We ran MS-PBEl on HgMg4S3Se2 (Imm2) (remark: doubtful: it includes the strain energy of another functional's geometry) and found that its energy of formation is -1.1 eV per atom.
We ran PBEsol on cubic yttrium bismuthide (Pm3̄m) and found that its energy of formation is -0.7 eV per atom. In experiments on YBi (NaCl type, Fm-3m), the formation enthalpy is -0.954 eV/atom.
We ran PBEsol on trigonal Sn₄CuAu₂Co (P3m1) and found that its energy of formation is -0.1 eV per atom.
We ran BLYP on trigonal In₂Cu₂AgNi (P3m1) and found that its energy of formation is 0.1 eV per atom.
We ran r2SCAN on Nb2WCo4Ni (Pmmm) and found that its energy of formation is 0.0 eV per atom.
When pyrochlore sodium tantalate is calculated with r2SCAN (remark: doubtful: it includes the strain energy of another functional's geometry), the energy of formation is -2.8 eV per atom. In the lab, NaTaO3 (orthorhombic perovskite, Pnma) shows a formation enthalpy of -1378 kJ/mol (powder, 298 K, oxide melt solution calorimetry with thermochemical cycle).
We ran rev-vdW-DF2 on orthorhombic scandium oxyfluoride (Pmmn) and found that its energy of formation is -3.9 eV per atom.
We ran PBEsol on Fe2Pt4SeS3 (Cm) and found that its energy of formation is -0.2 eV per atom.
We ran HSE06 on tetragonal Ni₂LaC₄ (I4₁/amd) and found that its energy of formation is 0.7 eV per atom.
We ran r2SCAN on La2Co3Ga (R-3m) and found that its energy of formation is -0.1 eV per atom.
When ScZr2As (Cmcm) is calculated with MACE-MPA-0 (machine-learned potential), the energy of formation is -0.7 eV per atom.
We ran HSE06 on trigonal MoW₂NbS₈ (P3m1) (remark: doubtful: it includes the strain energy of another functional's geometry) and found that its energy of formation is -1.0 eV per atom.
When trigonal Bi₂BaO₆ (P3̄1m) is calculated with HSE06 (remark: doubtful: it includes the strain energy of another functional's geometry), the energy of formation is -1.3 eV per atom.
When monoclinic CuPdCo₄ (Cm) is calculated with HSE06 (remark: doubtful: it includes the strain energy of another functional's geometry), the energy of formation is -0.1 eV per atom.
We ran PET-OMat-S (machine-learned potential) on WVSi3C5 (P3m1) and found that its energy of formation is 0.1 eV per atom.
We ran r2SCAN on orthorhombic SnHf₂GeO₈ (Pmmn) and found that its energy of formation is -2.8 eV per atom.
We ran PBEsol on LuYAsSb (R3m) and found that its energy of formation is -1.3 eV per atom.
When cubic GaRhFeZr (F4̄3m) is calculated with PBEsol, the energy of formation is -0.6 eV per atom.
When tetragonal Na₂HI (P4/mmm) is calculated with PBEsol+D3, the energy of formation is -0.7 eV per atom.
When trigonal SnMgSeTe (P3m1) is calculated with SCAN (remark: doubtful: it includes the strain energy of another functional's geometry), the energy of formation is -0.6 eV per atom.
When Ga3B3As4Bi2 (P3m1) is calculated with r2SCAN+D3(BJ) (remark: doubtful: it includes the strain energy of another functional's geometry), the energy of formation is 0.1 eV per atom.
We ran HSE06 on tetragonal ZnNiY₂ (P4/mmm) and found that its energy of formation is -0.4 eV per atom.
We ran RPA@r2SCAN on tetragonal TaTi₄Si₅ (P4/mmm) and found that its energy of formation is -0.3 eV per atom.
We ran mBEEF on tetragonal In₃Pt₁₂Fe (P4/mmm) (remark: doubtful: it includes the strain energy of another functional's geometry) and found that its energy of formation is -0.4 eV per atom.
We ran PBEsol on orthorhombic CuCoY₄S₂ (Amm2) and found that its energy of formation is -1.2 eV per atom.
When β-zinc pyrophosphate is calculated with r2SCAN, the energy of formation is -2.2 eV per atom. Experimentally, Zn2P2O7 (C2/c) has a formation enthalpy of -600 kcal/mol (single crystal, 298.15 K).
When cubic CdBa₂SeO₆ (Fm3̄m) is calculated with vdW-DF-cx, the energy of formation is -1.8 eV per atom.
When orthorhombic ordered Mg₀.₅Cd₀.₅O (Pmmn) is calculated with SevenNet-l3i5 (machine-learned potential), the energy of formation is -1.8 eV per atom.
We ran LDA on monoclinic SnTeS₄ (P2/m) (remark: doubtful: it includes the strain energy of another functional's geometry) and found that its energy of formation is -0.3 eV per atom.
When tetragonal lithium oxide (P4₂/mnm) is calculated with RPA@r2SCAN (remark: doubtful: it includes the strain energy of another functional's geometry), the energy of formation is -2.0 eV per atom. Experiment gives Li2O (fluorite type, Fm-3m) a formation enthalpy of -142.4 kcal/mol (298 K).
When tetragonal In₄RhIr (P4/mmm) is calculated with LDA (remark: doubtful: it includes the strain energy of another functional's geometry), the energy of formation is -0.2 eV per atom.
We ran PET-OMat-S (machine-learned potential) on orthorhombic NiHf₃ (Cmcm) and found that its energy of formation is -0.3 eV per atom.